Crystal; Symmetry; expt.; Functional; r²SCAN-calculated energy gap at 300 K [eV]
SrZrN₂; R3̄m; -; DFT-r2SCAN; 0.76
Ca2HfO4; Pbam; -; DFT-r2SCAN; 3.73
ordered Sc₀.₂₅Ga₀.₇₅N; Cm; -; DFT-r2SCAN; 2.21
4H-SiC; -; band gap = 3.26 eV (4H, below 5 K); DFT-r2SCAN; 2.36
SrZnO₂; Pnma; SrZnO2 (Pnma): band gap = 3.95 eV (nanostructure, optical absorption edge); DFT-r2SCAN; 2.23
theta-Al2O3; C2/m; band gap = 7.4 eV (θ); DFT-r2SCAN; 4.68
chalcopyrite-type ZnGeP₂; -; band gap = 2.2 eV (chalcopyrite, 0 K, direct); DFT-r2SCAN; 1.31
Mg₂SnSiP₄; I4̄; -; DFT-r2SCAN; 1.80